Computed values

compound & space group & system & experiment & theory & result \\
\hline
Sc2GeTe & No. 160 & - & - & SG4 & heat of formation -1.0 eV atom⁻¹ \\
beta-molybdenum digermanide & - & -3.6% [100] uniaxial strain & unstrained MoGe2 (Pnma): volume = 15.65 Å³/atom (diffraction) & GGA-PBEsol & atomic volume 15 A^3/atom \\
ZnCrF6 & No. 148 & +2.4% uniaxial deformation along [0001], cell otherwise fixed & - & HISS & maximum spin magnetic moment on a single atom 1.732 Bohr magnetons; strain-induced change in total energy 1.938 meV per atom; uniaxial tensile stress (negative in compression) 2.034 GPa \\
Ga3BP4 & No. 160 & - & - & r²SCAN & heat of formation -0.3 eV atom⁻¹ \\
HfAuCu4 & No. 216 & biaxial ε∥ = +1%, (001) plane & - & GGA-PBEsol & D(E) averaged from about 0.2 eV below to about 0.2 eV above EF 0.527 states/eV per atom; strain-induced change in total energy 2.341 meV per atom; average in-plane stress (tensile positive) 2.721 GPa \\
BaSrMgB2S6 & No. 8 & biaxial ε∥ = +2%, (100) plane & - & HSE & theoretical band-gap energy 2.7 eV \\
NiSi2 & Fm-3m & +3% uniaxial strain along [110], other dimensions held & unstrained NiSi2 (Fm-3m): plasma energy = 4.6 eV (Drude fit to optical constants) & GGA-PBEsol & D(E) averaged from about 0.2 eV below to about 0.2 eV above EF 0.308 states/eV per atom; Fermi-surface average of vF 6.570 10⁵ m/s; direction-averaged ωp 5.667 eV; ρ × λ (directional average) 12.37 10⁻¹⁶ Ω m²; strain-induced change in total energy 8.324 meV per atom; uniaxial tensile stress (negative in compression) 6.754 GPa \\
ordered Ti2BiSb2.5As0.5 & No. 38 & - & - & LDA & D(E) averaged from about 0.4 eV below to about 0.4 eV above EF 0.433 states/eV per atom; mixing enthalpy with respect to Fmm2 Ti2BiSb3 and Fmm2 Ti2BiAs3 12.32 meV per atom \\